Calculated properties

BaMn3O4 (barium manganese oxide) [Cmmm, orthorhombic]; DFT (LDA); net magnetic moment μ: 1.38 μB per atom
UFe4Si4 (uranium iron silicide) [I4/m, tetragonal]; rev-vdW-DF2 (remark: not the ground state); net magnetic moment μ: 0.22 μB per atom
MoFe2B4 [Immm], +2% biaxial strain in the (001) plane; DFT-PBEsol; net magnetic moment μ: 0.19 μB per atom
UFe2P2 (uranium iron phosphide) [P4/nmm, tetragonal], +1.5% biaxial strain in the (001) plane; DFT-r2SCAN (remark: doubtful); net magnetic moment μ: 0.09 μB per atom
Hf3VFe4 [P4/mmm]; PBEsol+SOC; net magnetic moment μ: 0.12 μB per atom
Co-Sn-Ni compound CoSnNi6 [P4/mmm, tetragonal]; WC; net magnetic moment μ: 0.49 μB per atom
Sr3Cr2O8 (strontium chromium oxide) [R-3m, rhombohedral]; DFT (LDA); net magnetic moment μ: 0.15 μB per atom [observed: Sr3Cr2O8 (monoclinic, orbitally ordered, C2/c): saturation moment per atom = 0.1515 μB (single crystal, in a saturating field, 1.5 K, pulsed high-field magnetisation)]
SnReS4 (tin rhenium sulfide) [C2/m, monoclinic]; DFT-HSE06; net magnetic moment μ: 0.49 μB per atom
Fe-Co-Ni compound Fe4CoNi3 [P4/mmm, tetragonal]; AM05; net magnetic moment μ: 1.69 μB per atom
TbCuAs2 [P4/nmm], +0.75% biaxial strain in the (001) plane; DFT-r2SCAN; net magnetic moment μ: 1.52 μB per atom
NaCuMnSe2 (sodium copper manganese selenide) [Cm, monoclinic]; N12; net magnetic moment μ: 0.00 μB per atom
NpN (neptunium mononitride) [P6_3/mmc, hexagonal]; r²SCAN+SOC; net magnetic moment μ: 1.70 μB per atom [observed: NpN (NaCl type, Fm-3m): saturation moment per atom = 0.7 μB]
Ir-Co-Ni-Al compound Ir2Co2NiAl5 [C2/m, monoclinic]; DFT-r2SCAN; net magnetic moment μ: 0.17 μB per atom
EuCoGe3 (europium cobalt germanide) [I4mm, tetragonal]; DFT-PBEsol; net magnetic moment μ: 1.34 μB per atom
Mn-Ir-Co-Sn compound MnIrCoSn [F-43m, cubic]; DFT (LDA); net magnetic moment μ: 1.25 μB per atom
Ti-Mo-Ni-Co compound TiMoNiCo5 [Pmm2, orthorhombic]; DFT-r2SCAN (remark: doubtful); net magnetic moment μ: 0.64 μB per atom
CrCa2O3Br [P4/nmm, tetragonal]; HISS (remark: not the ground state); net magnetic moment μ: 0.43 μB per atom
Co-Pt-Ni compound Co2Pt2Ni3 [Cm, monoclinic]; DFT (LDA); net magnetic moment μ: 0.88 μB per atom
TmMn2Ge2 (thulium manganese germanide) [I4/mmm, tetragonal], +1.5% biaxial strain in the (110) plane; rMS-RPBEl; net magnetic moment μ: 1.20 μB per atom
Mo3PbO8 (molybdenum lead oxide) [Immm, orthorhombic]; SCAN+rVV10; net magnetic moment μ: 0.33 μB per atom
Mn-Cu-Sn compound MnCu4Sn [R3m, rhombohedral]; BEEF-vdW; net magnetic moment μ: 0.00 μB per atom
Mn2Mo3Pt2Ni3 [P4/mmm]; PBEsol+SOC; net magnetic moment μ: 0.75 μB per atom
FeCo2Ge (iron cobalt germanide) [P4/mmm, tetragonal], +1.6% biaxial strain in the (001) plane; DFT-PBEsol; net magnetic moment μ: 1.33 μB per atom [observed: unstrained FeCo2Ge (full-Heusler, Fm-3m): saturation moment per atom = 1.385 μB]
TiVAs (titanium vanadium arsenide) [P-62m, hexagonal]; DFT-r2SCAN; net magnetic moment μ: 0.43 μB per atom